{"formula": "Ag₂Au₂O₄PbSn", "sg": "C2, No. 5", "xc": "HSE06 hybrid DFT", "computed band gap Eg [eV]": 1.5}
{"formula": "Sc2InGaN4", "sg": "Amm2", "xc": "PBE0", "computed band gap Eg [eV]": 3.3}
{"formula": "MgMnP", "sg": "P4/nmm", "xc": "HSE06 hybrid DFT", "computed band gap Eg [eV]": 0.0}
{"formula": "AlGaN₃Sc", "sg": "P3m1, No. 156", "case": "+1% uniaxial strain along [1-100], other dimensions held", "xc": "OFR2", "computed band gap Eg [eV]": 1.5}
{"formula": "Al₃LaPd₂", "sg": "P6/mmm, No. 191", "xc": "MS-PBEl", "computed band gap Eg [eV]": 0.0, "expt.": "band gap = 0 eV (a metal, no gap)"}
{"formula": "F₄GaLi", "sg": "Cmmm, No. 65", "xc": "HSE12", "computed band gap Eg [eV]": 8.7}
{"formula": "AlIn₃N₂PSb", "sg": "Cm, No. 8", "xc": "HSE06 hybrid DFT", "computed band gap Eg [eV]": 0.0}
{"formula": "Lu4SiGe3O14", "sg": "R-3m", "xc": "DFT (PBEsol)", "computed band gap Eg [eV]": 3.5}